DFT-PBEsol run on rutile tin dioxide in P42/mnm, tetragonal, under biaxial strain of +1.5% in the (110) plane finished: orientationally averaged effective hole mass (harmonic average) = 1.423 m₀, energy relative to the unstrained structure = 7.869 meV/atom, average in-plane normal stress (+ tensile, − compressive) = 7.038 GPa
DFT (LDA) run on ZrAl2Sn in Pmm2, orthorhombic (remark: doubtful) finished: average electron speed at the Fermi level = 4.835 10⁵ m/s
MACE-MPA-0 (machine-learned potential) run on Ba3Nb2SnO9 in P4/mmm, tetragonal finished: ΔHf = -2.72 eV per atom
MACE-MPA-0 (machine-learned potential) run on MgAl2O4 in Fd-3m, on the lattice of MgRh2O4 finished: Hill-averaged shear modulus GH = 70.45 GPa, Young's modulus (Voigt–Reuss–Hill average) = 165.1 GPa, elastic stiffness constant C11 = 132.7 GPa, elastic stiffness constant C12 = 59.23 GPa, elastic stiffness constant C44 = 108.8 GPa; vs experimental value: unstrained MgAl2O4 (cubic, Fd-3m): C44 154.8 GPa (single crystal, 298 K); unstrained MgAl2O4 (spinel, Fd-3m): shear modulus 107.2 GPa (single crystal, 298 K, Hill average from single-crystal elastic constants, ultrasonic pulse), Young's modulus 275 GPa, C11 282.1 GPa (single crystal, 298 K, adiabatic, natural crystal disordered by heating, 23% inversion, resonance), C12 153.72 GPa (single crystal, 298 K)
PET-MAD-S 1.6 (machine-learned potential) run on Li3N (lithium nitride) in P6/mmm, hexagonal, under biaxial strain of +1.5% in the (10-10) plane finished: energy relative to the unstrained structure = 2.015 meV/atom, average in-plane normal stress (+ tensile, − compressive) = 1.949 GPa
rSCAN run on MoP in P-6m2, +1.2% biaxial strain in the (0001) plane finished: density of electronic states g(E) within roughly 0.2 eV on either side of the Fermi level = 0.414 states/eV per atom, average electron speed at the Fermi level = 5.901 10⁵ m/s, energy relative to the unstrained structure = 5.035 meV/atom, average in-plane normal stress (+ tensile, − compressive) = 4.549 GPa
PET-OMAD-S (machine-learned potential) run on MoTiN in Pmn21, orthorhombic finished: Hill-averaged shear modulus GH = 120.6 GPa, Young's modulus (Voigt–Reuss–Hill average) = 310.1 GPa
vdW-DF2 run on IrO2 in P42/mnm, at 2 GPa finished: theoretical energy band gap = 0.00 eV; vs experimental value: IrO2 (rutile, P42/mnm) at ambient pressure: band gap 0 eV (metallic, no gap)
DFT-PBEsol run on BaSrF4 in P4/nmm, tetragonal, under biaxial strain of +0.5% in the (001) plane (remark: without LO-TO splitting) finished: highest-frequency Γ mode without LO–TO splitting = 350 cm-1
PBE+U run on FeSeO4 (iron(II) selenate) in Cmcm, orthorhombic finished: maximum site-projected spin moment = 3.760 μ_B
DFT-PBEsol run on double perovskite barium calcium tungstate in Fm-3m, cubic, under biaxial strain of -0.8% in the (001) plane finished: average volume per atom = 14.6 Å3/atom; vs experimental value: unstrained Ba2CaWO6 (I4/m): volume 14.76 Å³/atom (diffraction)
PBE+D3(BJ) run on InTe (indium monotelluride) in R3m, rhombohedral, under biaxial strain of +1.2% in the (0001) plane finished: energy relative to the unstrained structure = 1.476 meV/atom, average in-plane normal stress (+ tensile, − compressive) = 0.683 GPa
DFT (LDA) run on Mo2PtAg in Pmm2, orthorhombic, uniaxially strained by -3.6% along [010] finished: density of electronic states g(E) within roughly 0.2 eV on either side of the Fermi level = 0.549 states/eV per atom, energy relative to the unstrained structure = 27.00 meV/atom, uniaxial tensile stress (negative in compression) = -16.01 GPa
HSE06@PBE run on InS in I4/mcm, -0.75% uniaxial strain along [001] finished: theoretical energy band gap = 0.75 eV; vs experimental value: unstrained InS (orthorhombic, Pnnm): band gap 2.07 eV (4.2 K)
PET-OMat-S (machine-learned potential) run on Pt2SiGe in Pmc21, orthorhombic, under biaxial strain of +0.5% in the (001) plane finished: average volume per atom = 16.1 Å3/atom
DFT-PBEsol run on Ag2AlInTe4 in I-4, tetragonal finished: average volume per atom = 31.3 Å3/atom
PBE0@PBE run on MoSTe in Cm, monoclinic, uniaxially strained by +4.5% along [001] finished: theoretical energy band gap = 1.48 eV
r²SCAN+D3(BJ) run on YLuSe2F2 in R-3m, rhombohedral, under biaxial strain of -0.8% in the (0001) plane finished: theoretical minimum direct band gap = 3.036 eV
DFT-PBEsol run on HfNb4C2N3 in R3m, rhombohedral, at a pressure of 8 GPa finished: average volume per atom = 10.6 Å3/atom
DFT-PBE run on CaFe2Te4 in Imma, orthorhombic finished: theoretical energy band gap = 0.00 eV
DFT-PBE run on Mn6SnGeC2 in P4/mmm, tetragonal, uniaxial strain ∥ [001]: +3%, transverse dimensions constant finished: density of electronic states g(E) within roughly 0.2 eV on either side of the Fermi level = 0.774 states/eV per atom, spin polarization P close to the Fermi level = -46.52 %, maximum site-projected spin moment = 2.225 μ_B, energy relative to the unstrained structure = 8.823 meV/atom, uniaxial tensile stress (negative in compression) = 6.207 GPa
PBE+D3(BJ) run on Hf2Zr2Se5Te3 in Pm, +1.2% biaxial strain in the (100) plane finished: d_max from Zr to its first coordination shell = 2.917 Å, lattice strain perpendicular to the (100) planes = -0.540 %
DFT-PBEsol run on B-niobium pentoxide in C2/c, monoclinic, uniaxially strained by -0.8% along [010] finished: theoretical minimum direct band gap = 2.740 eV; vs experimental value: unstrained Nb2O5 (orthorhombic, Pbam): band gap 3.5 eV
optB88-vdW run on Ge4S3Se5 in C2, -2% biaxial strain in the (001) plane finished: CBM effective mass = 0.52 m₀
DFT (r2SCAN) run on 2H-silicon carbide, B4-type starting model finished: ρ_calc = 3.223 g/cm³, mean nearest-neighbour (NN) spacing = 1.882 Å, cell length a = 3.075 Å, c = 5.047 Å, closest interatomic contact involving silicon = 1.882 Å; vs experimental value: density 3.2 g/cm³ (2H wurtzite, single crystal, X-ray density, X-ray diffraction), a = 3.081, c = 5.039 Å (α, wurtzite)
DFT (r2SCAN) run on rock-salt rubidium bromide finished: average volume per atom = 41.6 Å3/atom; vs experimental value: volume 40.65 Å³/atom (diffraction)
r²SCAN+D3(BJ) run on AgAl in P-6m2, hexagonal, under biaxial strain of +0.8% in the (0001) plane finished: density of electronic states g(E) within roughly 0.2 eV on either side of the Fermi level = 0.220 states/eV per atom, average electron speed at the Fermi level = 10.07 10⁵ m/s, energy relative to the unstrained structure = 0.985 meV/atom, average in-plane normal stress (+ tensile, − compressive) = 1.586 GPa
DFT-PBE run on Zr2Nb3CN4 in Immm, -3% biaxial strain in the (001) plane finished: d_max from Zr to its first coordination shell = 2.265 Å, lattice strain perpendicular to the (001) planes = 3.314 %
GFN1-xTB (tight binding) run on Ag (silver) in I4/mmm, tetragonal (remark: doubtful: it relaxed to a cell whose proportions differ from the given one's by over 8%) finished: average volume per atom = 19.1 Å3/atom; vs experimental value: Ag (Fm-3m): volume 17.06 Å³/atom (diffraction)
PET-OMat-S (machine-learned potential) run on Mn2Co5Ni in P4/mmm, tetragonal finished: ΔHf = 0.05 eV per atom
DFT (r2SCAN) run on NaBiPb2O6 in P4mm, tetragonal finished: ρ_calc = 7.721 g/cm³, mean nearest-neighbour (NN) spacing = 2.143 Å, cell length a = 5.549 Å, c = 5.185 Å, average of the 6 shortest interatomic distances from the Pb site = 2.306 Å
DFT-PBE run on NaLaHf2O6 in Amm2, orthorhombic finished: CBM effective mass = 1.00 m₀